Computed values

HSE03 gives Ir4Sb4SeS3 (space group R3) a calculated band gap of 1.94 eV. r²SCAN gives monoclinic Mo4Rh8Co3Ru (space group Cm) a mean distance from the Ru site to its 12 nearest neighbours of 2.682 Å. GGA-PBEsol gives Heusler ZrRh2Sn (space group Fm-3m) a density of 10.26 g/cm³, a mean distance to the nearest neighbour of 2.796 Å, a lattice constant a of 6.457 Å and a mean distance from the Rh site to its 8 nearest neighbours of 2.796 Å. HSE gives orthorhombic MnPt2Al (space group Cmmm) (biaxially strained by +3% in the (010) plane) (remark: not the ground state) a density of states within about 0.2 eV of the Fermi level of 0.255 states/eV per atom, a spin polarisation near the Fermi level of 16.27 % and a largest spin moment on one atom of 4.343 μB. r²SCAN+SOC predicts that BaSrCdLaTe4 (space group Imma) (Imma order with 50% unlike pairs) (remark: doubtful: the average over energy may be far from the value at the Fermi level itself, and can even change the other way) has a density of states within about 0.4 eV of the Fermi level of 0.464 states/eV per atom. r²SCAN gives stannite-type Ag2ZnSnS4 a median energy of the optical transitions of 5.409 eV. WC predicts that Ca3Sc2O6 (space group I4/mmm) has an energy of formation of -3.31 eV per atom. HSE predicts that orthorhombic Al5P2AsSb2 (space group Imm2) (at 3 GPa) has a lattice constant a of 4.038 Å, a lattice constant b of 4.039 Å, a lattice constant c of 28.58 Å, a density of 3.671 g/cm³, a mean distance to the nearest neighbour of 2.438 Å and a shortest distance from Sb to its first shell of neighbours of 2.582 Å. GGA-PBEsol gives tetragonal ordered Ge0.125Si0.875 (space group P-4m2) a volume of 20.4 Å³ per atom. In experiments on RbPrSe2 (R-3m), a = 4.352, c = 23.655 Å (153 K, diffraction). GGA-PBEsol gives rhombohedral RbPrSe2 (space group R-3m) a lattice constant a of 4.307 Å, a lattice constant c of 23.59 Å, a density of 5.052 g/cm³, a mean distance to the nearest neighbour of 3.064 Å, a shortest distance from Rb to its first shell of neighbours of 3.427 Å and a longest distance from Rb to its first shell of neighbours of 3.427 Å. GGA-PBEsol predicts that monoclinic K2Zn2STeSe (space group Cm) has a mean distance from the Zn site to its 4 nearest neighbours of 2.524 Å. MS-B86bl predicts that monoclinic Li8Cu (space group C2/m) (lattice fixed to that of Ag8Cu) has a calculated band gap of 0.00 eV.